First-principles data

F$_7$Hg$_2$Rb$_3$ in I4/mmm / G0W0 with spin-orbit coupling / calculated E$_{gap}$ 4.02 eV
Cs$_2$LiNbS$_4$ in P$\bar{1}$ / GGA-PBE / calculated E$_{gap}$ 2.53 eV
Tl2PbMo3Se4 in P21/m / r²SCAN / calculated E$_{gap}$ 0.00 eV
Br$_6$FeNb in P$\bar{1}$ / r2SCAN+U / calculated E$_{gap}$ 0.11 eV
Ba$_2$O$_6$TiZr in P4mm / HSE / calculated E$_{gap}$ 3.98 eV [experimental value: Ba2O6TiZr (alloy, Pm-3m): band gap 3.3 eV (diffuse reflectance)]
Cu$_2$F$_{10}$Pd$_3$ in P2$_1$/c / r2SCANh / calculated E$_{gap}$ 2.57 eV
Ag$_4$BrI$_3$ in I4/mmm / HSE / calculated E$_{gap}$ 1.62 eV
Ni5O8 in R-3m / r2SCAN+U / calculated E$_{gap}$ 0.94 eV
Be$_3$F$_9$LiSr in R3 / r²SCAN / calculated E$_{gap}$ 8.14 eV
F$_3$OPa in R32 / r2SCAN+rVV10 / calculated E$_{gap}$ 3.87 eV
HfO$_4$Zr in I4$_1$md / r2SCANh / calculated E$_{gap}$ 5.26 eV
PtTe2I in P2/m / HSE / calculated E$_{gap}$ 0.00 eV